Simulation summary

Formula; Symmetry; System; Functional; Result; expt.
Ru2ZnGe(110); #123; 6.3 Å thick film; SevenNet-l3i5 (machine-learned potential); surface energy 1.67 J/m2; -
ZnCdAl4O8; F-43m; neutral Al vacancy, 28-atom cell; DFT-PBE; largest spin moment on one atom 0.417 μB; -
Ti3Hf2C2N3; #160; neutral missing titanium atom (v_Ti) (site 3 of 3), calculated in a cell of 40 atoms; DFT-PBE; "mean outward shift of the defect site's first shell of neighbours 0.092 Å; largest shift of a host atom 0.124 Å"; -
ordered Si0.5Sn0.5; #156; magnesium incorporated on the tin sublattice (Mg_Sn) (site 4 of 6), substituted fraction x = 1/18; DFT-PBEsol; substitution energy 1.00 eV; -
AuCuSn2(10-10); #164; 3.7 Å thick film; DFT-PBE; work function 4.32 eV; -
ordered GeS0.5Se0.5; #26; two-dimensional crystal, 3-layer; DFT-HSE06; calculated band gap 1.63 eV; bulk GeS0.5Se0.5 (alloy, Pnma): band gap = 1.38 eV (polarised absorption and photoreflectance)
TlYS2(11-20); #166; 7.9 Å thick film; DFT-PBEsol; surface energy 0.69 J/m2; -
HfWVC3; #156; -; DFT-PBE; formation energy -0.42 eV/atom; -
hexagonal close-packed aluminium; -; -; DFT-PBEsol; volume 16.4 Å³/atom; Al (Fm-3m): volume = 16.60 Å³/atom (diffraction)
GaHg(001); #198; 11.4 Å thick film; DFT-PBEsol; work function 4.26 eV; -
table salt; -; (110)-oriented slab, t ≈ 8 Å, outermost Na atoms replaced with K; DFT-PBE; electron affinity 1.23 eV; -
ScInGaAlO6; #146; -; SevenNet-l3i5 (machine-learned potential); elastic Debye temperature 587.5 K; -